Pr3Si2O7Cl3 (P2_1); r2SCAN; static k value: 12.5
BaSnGe3O9 (P-6c2); r2SCAN; static k value: 8.8; vs experimental value: static permittivity 8.53 (powder, microwave measurement at 14.41 GHz)